At the GGA-PBEsol level, Fe2Ni (C2/m) shows a density of states within about 0.4 eV of the Fermi level of 1.217 states/eV per atom, a spin polarisation near the Fermi level of -60.31 %, a highest zone-centre vibration of the computed cell of 295.0 cm⁻¹ and a largest spin moment on one atom of 2.613 μB.
At the GGA-PBEsol level, ordered Ta5Mo0.5W0.5 (C2/m) shows a density of states within about 0.4 eV of the Fermi level of 1.113 states/eV per atom, a shear modulus (Hill average) of 70.48 GPa, a Young's modulus (Hill average) of 191.0 GPa, a highest zone-centre vibration of the computed cell of 200.8 cm⁻¹, an energy of mixing from Ta5Mo and Ta5W in the P2/m structure of -0.146 meV/atom and a Poisson's ratio (Hill average) of 0.355.
According to LDA, Y2Ag4GaSi3 (Amm2) (remark: doubtful: it includes the strain energy of another functional's geometry) has a formation energy of -0.5 eV/atom.
Measurements on MnS2 (Pa-3) find a volume of 18.76 Å³/atom (diffraction). At the r²SCAN+rVV10 level, MnS2 (P-3m1) shows a volume of 18 Å³/atom.
According to GGA-PBEsol, ordered Mg0.5Hg0.5S (Cm) has a mean electron effective mass of 0.16 m_e.
At the r²SCAN level, LiAu2Si (Fm-3m) (remark: without LO-TO splitting) shows a highest zone-center phonon frequency of 347 cm-1.
At the rSCAN level, half-Heusler TaIrGe ((110) in-plane biaxial strain of +2%) shows an energy relative to the unstrained cell of 14.77 meV/atom and a mean in-plane stress, positive in tension of 6.561 GPa.
According to GGA-PBEsol, ZrS (P4/nmm) has an elastic constant C33 of 218.2 GPa, an elastic constant C44 of 36.82 GPa, a Poisson's ratio (Hill average) of 0.314, a longitudinal speed of sound in a polycrystal of 6.067 km/s, a transverse speed of sound in a polycrystal of 3.158 km/s and an elastic Debye temperature of 406.7 K.